At the WC level, ordered Ga$_{0.25}$Al$_{0.75}$N (space group R-3m, rhombohedral) (biaxial ε$_{∥}$ = -3%, (0001) plane) shows a calculated lowest direct bandgap of 4.132 eV. In the lab, Ga0.25Al0.75N (alloy, wurtzite, P63mc) shows a band gap of 5.25 eV (film, 300 K, deep-UV photoluminescence).
According to LDA, Zn3SSe2 (space group I-4m2) has a calculated lowest direct bandgap of 1.416 eV.
At the HSE level, Mg3Cd3Se2Te4 (space group P3m1) (+1% biaxial strain in the (0001) plane) shows a calculated lowest direct bandgap of 1.775 eV.
According to LDA, cubic SeZn has a calculated lowest direct bandgap of 1.001 eV. As measured, it has a band gap of 2.7 eV (zincblende, 298 K).
At the DD-r²SCANH level, CsRbMg2As2 (space group P4mm) shows a calculated lowest direct bandgap of 2.277 eV.
According to r²SCAN+D3(BJ), trigonal Se (space group P3121) (+1.5% uniaxial strain along [1-100]) (remark: doubtful: it relaxed to a cell whose proportions differ from the given one's by over 8%) has a calculated lowest direct bandgap of 1.336 eV. In the lab, unstrained Se (P3221) shows a smallest direct gap of 1.95 eV (at an unstated temperature).
At the GW (G0W0@r²SCAN) level, MgZn4Se5 (space group R3m) shows a calculated lowest direct bandgap of 2.726 eV.
According to evGW0@r²SCAN, AlCoMnTa (space group F-43m, cubic) (at 1.5 GPa) has a calculated lowest direct bandgap of 0.393 eV.